DFT results

crystal; space group; system; theory; remark; result; experiment
orthorhombic HfVMo2N4; Pmm2, no. 25; -; SevenNet-0 (machine-learned potential); without LO-TO splitting; top zone-centre optical mode 555 cm-1; -
tetragonal Al3Ge2; P4/mbm, no. 127; -; MS2; doubtful: it includes the strain energy of another functional's geometry; E_form 0.14 eV atom⁻¹; -
hexagonal Co6PtNi; P-6m2, no. 187; -; PET-OMat-S (machine-learned potential); -; mean atomic volume 11.5 Å³ per atom; -
trigonal Ga3Te2S; P-3m1, no. 164; -; DFT-PBEsol; doubtful; DOS within ~0.2 eV of EF 0.390 states/eV per atom; -
trigonal BAlAsBi; P3m1, no. 156; on the lattice of BAlAsSb; PBE0; -; computed band-gap energy 1.43 eV; -
HfSn2S3Se3; -; 2D sheet; DFT (LDA); -; electron effective mass 0.34 m0; -
monoclinic SnPbO2; Cm, no. 8; -; rev-vdW-DF2; -; mean atomic volume 18.6 Å³ per atom; -
tetragonal Fe4Ni; I4/mmm, no. 139; -; MEAM (force field); -; "C44 110.8 GPa; Poisson's ratio (Voigt–Reuss–Hill average) 0.327"; -
orthorhombic TiGaSb; Fdd2, no. 43; -; DFT-PBEsol; -; first-shell Ti bond distance (max.) 3.462 angstrom; -
orthorhombic HfSnGe2O8; Cmm2, no. 35; -; DFT-PBEsol; -; εs 18.2; -
tetragonal InGa2AsSb2; I-4m2, no. 119; -; DFT-PBEsol; -; "C44 34.22 GPa; Poisson's ratio (Voigt–Reuss–Hill average) 0.278; empirically estimated Vickers hardness 4.100 GPa; polycrystalline longitudinal sound velocity 3.982 km/s; isotropic aggregate VS 2.208 km/s; elastic Debye temperature θD 239.8 K"; -
cubic MnFeTi4O8; F-43m, no. 216; +1% biaxial strain in the (001) plane; DFT-PBE; -; "DOS within ~0.4 eV of EF 0.596 states/eV per atom; spin polarization around the Fermi energy -53.82 %; largest local spin magnetic moment μ_spin 4.242 μB"; -
siderite (iron carbonate); R-3c, no. 167; -; DFT-PBEsol; -; mean atomic volume 9.4 Å³ per atom; volume 9.75 Å³/atom (diffraction)
Al2O3; R-3; +2% uniaxial strain along [0001], other dimensions held; DFT-HSE06; -; computed min. direct gap 7.570 eV; unstrained Al2O3 (R-3c): band gap 8.8 eV
orthorhombic ordered In0.25Ga0.75Sb0.75As0.25; Amm2, no. 38; -; DFT-PBEsol; -; E_form -0.11 eV atom⁻¹; -
rhombohedral Sc3InO6; R3, no. 146; -2.4% uniaxial strain along [0001]; DFT-PBE; -; mean atomic volume 12.1 Å³ per atom; -
rhombohedral RuFe3C4; R3, no. 146; +2.25% shear strain between [11-20] and [1-100]; DFT-PBEsol; -; "⟨dNN⟩ 1.888 angstrom; min. C–1NN distance 1.871 angstrom; first-shell C bond distance (max.) 2.023 angstrom"; -
tetragonal LaCu4Al8; I4/mmm, no. 139; -; DFT-PBE; -; E_form -0.31 eV atom⁻¹; -
trigonal InBN2; P3m1, no. 156; -; SevenNet-l3i5 (machine-learned potential); -; "C11 87.58 GPa; C12 326.1 GPa; C13 123.8 GPa; C33 491.1 GPa; C44 50.55 GPa"; -
AlTaO4; Cmc21; -3% uniaxial strain along [001]; DFT-PBE; -; "strain-induced change in total energy 3.863 meV atom⁻¹; applied uniaxial stress (σ > 0 for tension) -3.457 GPa"; -
monoclinic ordered Pd2Ge0.5Si0.5; C2/m, no. 12; -; DFT-r2SCAN; doubtful: it includes the strain energy of another functional's geometry; E_form -0.53 eV atom⁻¹; -
orthorhombic CdCu3S3Se; Amm2, no. 38; -; PET-MAD-S 1.6 (machine-learned potential); -; E_form -0.32 eV atom⁻¹; -
hcp copper; -; -0.8% biaxial strain in the (0001) plane; PBE+D3(BJ); doubtful; average in-plane normal stress (+ tensile, − compressive) -2.200 GPa; -
orthorhombic Ga4NAs3; Cmmm, no. 65; at 4 GPa; GFN1-xTB (tight binding); -; mean atomic volume 16.4 Å³ per atom; -
trigonal AlBN2; P3m1, no. 156; +4.5% biaxial strain in the (0001) plane, other dimensions held; HSE06@PBE; -; computed min. direct gap 5.542 eV; -
orthorhombic ordered Sn0.5Si1.5GeC; Amm2, no. 38; -; SCAN; -; DOS within ~0.2 eV of EF 0.205 states/eV per atom; -
nickel; -; -; DFT-r2SCAN; -; "DOS within ~0.2 eV of EF 1.321 states/eV per atom; ⟨vF⟩ 3.338 10⁵ m/s; spin polarization around the Fermi energy -77.91 %; largest local spin magnetic moment μ_spin 0.738 μB"; ordered moment 0.6 μB (fcc, for Ni, 0 K, neutron diffraction)
β-copper(I) chloride; -; +1% biaxial strain in the (0001) plane; GFN1-xTB (tight binding); -; mean atomic volume 21.1 Å³ per atom; unstrained CuCl (P63mc): volume 21.25 Å³/atom (diffraction)
cubic titanium orthosilicate; F-43m, no. 216; -; DFT-PBE; -; mean atomic volume 20.9 Å³ per atom; -
tetragonal Na2SrSnS4; I-42m, no. 121; -; DFT-PBEsol; -; E_form -1.16 eV atom⁻¹; -
monoclinic ZrMoO5; Pm, no. 6; +1% biaxial strain in the (010) plane; DFT-PBE; doubtful; electron effective mass 0.80 m0; -
cubic PdMg2; Fm-3m, no. 225; -; DFT-PBE; without LO-TO splitting; top zone-centre optical mode 249 cm-1; -